Simulation summary

| Compound | Space group | Case | Method | Remark | Result | expt. |
|---|---|---|---|---|---|---|
| hBN with C on B(-1,-1) B(0,0) B(1,1) N(-1,-1) N(-2,-2) N(0,0) and O on N(-1,0) and Be on B(1,0) at (+1.8, +1.8)% strain | - | - | ΔSCF with r²SCAN (spin-purified singlet) | - | 0–0 transition energy 2.548 eV | - |
| tetragonal thorium iron silicide ThFe2Si2 | I4/mmm, no. 139 | - | r²SCAN | - | calculated band gap Eg 0.00 eV | - |
| aluminum-doped 4H-SiC with a doping concentration of 10^19 cm⁻³, annealed at 1200 °C after growth at 2000 °C, an anion share of 1 and a hydrogen pressure of 10^−1 bar | - | - | Our DFT code (r²SCAN) | hydrogen from H2 or its compound with the anion, whichever gives it the lower chemical potential | log10 of the free hole concentration p in cm⁻³ 18.25; acceptor level above the valence band maximum 0.160 eV; μ − μ_sat -1.26 eV | - |
| ThIrSi | I41md | - | r²SCAN | - | enthalpy of formation -1.10 eV per atom | - |
| monoclinic sodium barium yttrium oxide Na3BaYO4 | Cm, no. 8 | - | r²SCAN | - | total magnetic moment per atom 0.00 Bohr magnetons per atom | - |
| tetragonal BaSc2Ga2 intermetallic | I4/mmm, no. 139 | (0 0 1) facet, alternative slab cut | GGA-PBE | - | specific surface energy 0.76 J/m2 | - |
| F on a 4-fold site with a neighboring Ti atom in HfO2 for Δμ(O) = −4.5 eV | - | - | VASP (PBEsol, Makov-Payne) | - | thermal ionization energy of the first trapped electron 0.927 eV; E_relax for the first trapped electron 0.786 eV | - |
| ThSe | Fm-3m | - | r²SCAN | - | volume 26.2 Å^3/atom | volume 25.19 Å³/atom (diffraction) |
| tetragonal InAsO4 (indium orthoarsenate) | I4_1/a, no. 88 | - | r²SCAN+rVV10 | - | average electron effective mass 0.24 mₑ | - |
| monoclinic Na3BO3 (trisodium orthoborate) | P2_1/c, no. 14 | H in an interstitial position | the study of a defect in DD-RSH-CAM (on r²SCAN+rVV10's structures) | - | DD-RSH-CAM donor level of Hi below the conduction band minimum 2.67 eV; DD-RSH-CAM acceptor transition level of the defect relative to the valence band maximum 5.57 eV; depth of the deepest CTL from the closest band edge (DD-RSH-CAM functional) 2.67 eV | - |
| monoclinic lead chromium vanadium oxide Pb5Cr2V2O16 | C2, no. 5 | - | r²SCAN+rVV10 | - | volume 15.2 Å^3/atom | - |
| tetragonal strontium cadmium tin sulfide SrCdSnS4 | I-4, no. 82 | - | r²SCAN | - | calculated Eg (direct) 2.60 eV | - |
| tetragonal ZrPd intermetallic | P4/nmm, no. 129 | - | GGA-PBEsol | - | enthalpy of formation -0.61 eV per atom | ZrPd (Cm): formation enthalpy -122.6 kJ/mol (high-temperature mixing calorimetry at 1400 K) |
| trigonal europium lead arsenide EuPb2As2 | P-3m1, no. 164 | face: (0 0 1) | r²SCAN+rVV10 | - | surface energy weighted by Wulff facet area fractions 0.38 J/m2; area fraction of the dominant facet family in the Wulff shape 51 %; ECS flatness 2.9; elongation of the equilibrium morphology 1; ΔEf (5 nm particle) -0.570 eV per atom; area fraction of {0001} facets in the Wulff shape 51 % | - |
| Ge: germanium with 2 O and 1 Si added, structure 98b30d | - | - | r²SCAN | - | net change in energy since the start 0.05 eV | - |
| TiN: the TiN(001) surface with 1 O, 1 Si, 2 Ti and 2 H added, and 1 N removed, structure 65dc63 | - | - | Our DFT code (PBEsol) | - | net change in energy since the start 0.54 eV | - |